- CsBiS2 (R3m, rhombohedral): HSE06 computed direct band gap 2.224 eV; vs measured: CsBiS2 (β, CsSbS2 type, P21/c): band gap 1.43 eV
- Pb2SnGeAs4 (I-4, tetragonal): PBEsol (remark: doubtful: it relaxed to a cell whose proportions differ from the given one's by over 8%) mean atomic volume 26.9 Å3/atom
- Mn2Ge (P63/mmc), +0.5% biaxial strain in the (0001) plane: r²SCAN net magnetization 2.16 μB/atom
- LaGa3Al2 (P-3m1, trigonal): MACE-MPA-0 (machine-learned potential) formation energy per atom -0.37 eV atom⁻¹
- MgZn3O4 (P-4m2, tetragonal): LDA computed band gap 1.26 eV; vs measured: MgZn3O4 (alloy, P63mc): band gap 3.83 eV (film, optical absorption)
- Mg7In (Fm-3m, cubic): PET-OMAD-S (machine-learned potential) (remark: without LO-TO splitting) highest phonon wavenumber at q = 0 (without LO–TO splitting) 253 cm⁻¹
- Ti4SiCN2 (Pmm2, orthorhombic): PET-OMat-S (machine-learned potential) mean atomic volume 13.2 Å3/atom
- CuAgZnGeS4 (I-4): PET-MAD-S 1.6 (machine-learned potential) isotropic shear modulus μ (Hill approximation) 24.30 GPa, VRH-averaged elastic modulus E 65.31 GPa, Γ-point frequency of the computational cell's topmost phonon branch 348.7 cm⁻¹, enthalpy of mixing ΔH_mix from the I-42m end members Cu2ZnGeS4 and Ag2ZnGeS4 12.56 meV atom⁻¹, VRH Poisson's ratio 0.344, longitudinal acoustic velocity (polycrystalline average) 4.735 km/s
- In3Tl3AlAs7 (R3m, rhombohedral): HISS computed band gap 0.00 eV
- HfNbCS (P-6m2, hexagonal): r2SCAN+SOC computed band gap 0.00 eV
- Hg2SSe (P6_3mc, hexagonal): PET-OMAD-S (machine-learned potential) mean atomic volume 27.0 Å3/atom
- Zr2Nb2VN5 (P3m1, trigonal), lattice fixed to that of Ta2Nb2VN5: HISS density of states N(E) averaged over approximately E_F ± 0.2 eV 0.269 states/eV per atom
- Ti3Mn3IrRh2Sn3 (Imm2, orthorhombic): r²SCAN formation energy per atom -0.41 eV atom⁻¹
- Sn3Si5GeC3 (Cm, monoclinic), biaxial ε_∥ = +1.5%, (001) plane: HSE06 computed direct band gap 0.203 eV, strain-induced change in total energy 6.455 meV atom⁻¹, mean in-plane stress σ_∥ (positive = tensile) 3.706 GPa
- CuAl2-type Fe2B, at 8 GPa: r²SCAN mean atomic volume 8.9 Å3/atom; vs measured: Fe2B (I4/mcm) at ambient pressure: volume 9.24 Å³/atom (diffraction)
- CsNaCd2Sb2 (P-3m1, trigonal): vdW-DF3-opt2 mean atomic volume 32.1 Å3/atom
- NbAl4 (R-3m, rhombohedral): optB88-vdW density of states N(E) averaged over approximately E_F ± 0.2 eV 0.537 states/eV per atom
- Zn4SSeTe2 (P-42m): PET-MAD-S 1.6 (machine-learned potential) (remark: without LO-TO splitting) highest phonon wavenumber at q = 0 (without LO–TO splitting) 266 cm⁻¹
- Ga2Al4P3Sb3 (P3m1, trigonal): HSE06 computed band gap 0.29 eV
- Ga2TeS (P63mc), at 1 GPa: PET-OMat-S+D3(BJ) (machine-learned potential) min. optical phonon freq. at Γ (imag. as negative) 20.68 cm⁻¹
- NaMg2AlTe4 (I-42m): PBEsol effective mass of electrons 0.18 mₑ
- CoFeO3 (R3c, rhombohedral): r²SCAN net magnetization 0.40 μB/atom
- Ba3MgO4 (Pm-3m): rigid-ion Morse (force field) isotropic shear modulus μ (Hill approximation) 32.74 GPa, VRH-averaged elastic modulus E 83.43 GPa, Γ-point frequency of the computational cell's topmost phonon branch 442.5 cm⁻¹, VRH Poisson's ratio 0.274, longitudinal acoustic velocity (polycrystalline average) 4.375 km/s, polycrystalline transverse sound velocity 2.441 km/s
- Sr2MgS3 (P-3m1): PBEsol static dielectric constant ε_0 13.3